Computed values

DFT-LDA predicts that In₄AlGaSe₃S₃ in Cm ((001)-plane biaxial strain: -1%) (remark: doubtful) has an electron effective mass of 0.24 m0. GLLB-SC predicts that magnesium monoxide (MgO) (+1.5% [110] uniaxial strain) has an electron effective mass of 0.40 m0. PBE+D3(BJ) gives GaZnInO₄ in R3m (at 7.5 gigapascals) an electron effective mass of 0.21 m0. Measurements on GaZnInO4 (amorphous) at ambient pressure find an electron mass of 0.34 m_e. r2SCAN+rVV10 gives SnCl4 in P2/c (on the lattice of ZrCl4) an electron effective mass of 0.83 m0. PBE+D3(BJ) predicts that ordered In₀.₅Ga₀.₅S in P6̄m2 has an electron effective mass of 0.16 m0. GLLB-SC gives Cd₂ZnSe₃ in I4̄m2 ((001)-plane biaxial strain: -3%) an electron effective mass of 0.10 m0. DFT-LDA gives Suzuki-type Na₆MnCl₈ (remark: doubtful) an electron effective mass of 7.89 m0. SCAN gives Pb2GaNbO6 in P4/mmm (remark: doubtful) an electron effective mass of 0.43 m0. TASK predicts that ordered Mg₀.₅Zn₀.₅Se in R3m has an electron effective mass of 0.20 m0. DFT (PBEsol) gives ordered Hf₀.₅Zr₀.₅Si₀.₅Ge₀.₅O₄ in I4̄m2 an electron effective mass of 1.41 m0. mBJ gives NaLiY2S4 in Cm an electron effective mass of 0.61 m0. DFT-LDA predicts that Sr₂TiSnO₆ in I4/m has an electron effective mass of 0.58 m0. DFT-LDA predicts that defect chalcopyrite cadmium selenogallate in I4̄ ((001)-plane biaxial strain: -3%) has an electron effective mass of 0.12 m0. Measurements on unstrained CdGa2Se4 (I-4) find an electron mass of 0.14 m_e (single crystal, 13 K, analysis of measured exciton spectra). DFT (PBE) predicts that SiSbAsO₇ in P6₃ (at 20 gigapascals) has an electron effective mass of 0.44 m0. PBE+D3(BJ) gives AgH₄GaO₄ in P2/m (remark: doubtful: the differences between the cells may be largely numerical noise or rounding) an electron effective mass of 0.37 m0. DFT (r2SCAN) gives La₂ScAlO₆ in C2/m (in the La₂LuAlO₆ lattice) an electron effective mass of 1.02 m0.